Simulation summary

crystal  space group  case  functional  remark  calculated electronic band gap [eV]  experiment
dolomite (CaMgC₂O₆)  -  -  DD-r²SCANH  -  9.8  -
C₁₀H₁₄N₄NiO₁₀  P1̄, triclinic  under 6 GPa  rVV10  -  1.4  -
V7 Zn1  I4/mmm, tetragonal  -  PBEsol+DMFT  -  0.0  -
Mo1 S2 Se4 Te2 W3  P3m1, trigonal  -  r²SCAN  doubtful: the smearing may have much effect on the result  0.2  -
B4 Cr2 Zr1  Immm, orthorhombic  in the unit cell of TaCr₂B₄  PBEsol  -  0.0  -
Si2 Sn3  R3m, rhombohedral  uniaxially strained by -0.8% along [112̄0]  N12  -  0.0  -
Rh8Ge  I4/mmm  +3% biaxial strain in the (110) plane  HSE06  -  0.0  -
B2 Mg1 N4 Si1  I4̄2m, tetragonal  -  r²SCAN  -  3.5  -
C12H12Te4  C2/m  at 4.5 GPa  HSEsol  -  0.6  -
Fe1 I4  I4̄2m, tetragonal  -  HSE06+D3(BJ)  doubtful: it relaxed to a cell whose proportions differ from the given one's by over 8%  0.0  -
B4 Nb3  Immm, orthorhombic  uniaxially strained by +2.4% along [100]  PBEsol  -  0.0  unstrained B4 Nb3 (Immm): band gap = 0 eV (metallic, no gap)
BaLiPt  P4/nmm  -  SOGGA  -  0.0  -
Cs2 F6 Ru1  Fm3̄m, cubic  -  LDA  -  0.0  -
C₁₆H₂₄Cl₂N₂O₄  P1̄, triclinic  ε_biax = +2% in the (001) plane  rVV10  -  1.6  -
β-tin selenide  -  uniaxially strained by +1% along [001]  HSE06@PBE  -  0.5  unstrained SnSe (Pnma): band gap = 0.9 eV (indirect)
Ge1 Ru1  C2/m, monoclinic  in the unit cell of CoGe  HSE06  -  0.0  unstrained Ge1 Ru1 (B20 cubic, P213): band gap = 0.15 eV (ceramic, electrical resistivity)
Mn2AlB2 MAB phase  Cmmm  +1.2% biaxial strain in the (100) plane  HISS  -  0.0  unstrained Mn2AlB2 (Cmmm): band gap = 0 eV (metallic, no gap)
CO₂ (carbon dioxide)  Pbcn, orthorhombic  -  TASK  -  9.6  -
Mg2BeZn2Te5  I-4m2  -0.8% uniaxial strain along [110]  MS0  -  2.3  -
Ba2HgS3  Pnma  -  HSE06  -  2.3  -
Cr1 Sb1 Zr1  Pnma, orthorhombic  uniaxially strained by +1.6% along [010]  TM  -  0.0  -
Hf2 In1 N1  P6₃/mmc, hexagonal  -  r²SCAN  -  0.0  -
O6 Te1 W1  P3, trigonal  -  GW (G₀W₀@PBE)  -  3.4  -
Al1 Ni3 Pd3 Ti5  Imm2, orthorhombic  under 6 GPa  PBEsol  -  0.0  -
RbPbP  P63mc  -  GW (G₀W₀@PBE)  doubtful: the step to a band edge, which was taken from another method's bands, may not hold here  0.6  -
Au3InBi  P3m1  +3% biaxial strain in the (0001) plane  PBEsol  -  0.0  -
Mn1 P1 Pd1  P6̄2m, hexagonal  up-up-down magnetic order  r²SCAN  -  0.0  -
S1 Se2  P1, triclinic  ε_biax = -2.4% in the (001) plane  r²SCAN+D3(BJ)  -  1.4  -
La3 Pd4 Zn4  Immm, orthorhombic  -  HSE06  -  0.0  -
Al1 Ga1 In5 P7  R3m, rhombohedral  ε_biax = +1.2% in the (0001) plane  HSE06  -  1.4  -
SnAsO4F  C2/m  -  HSEsol  -  4.2  -
Lu3Pb7  Cmmm  -  HSE06  -  0.0  -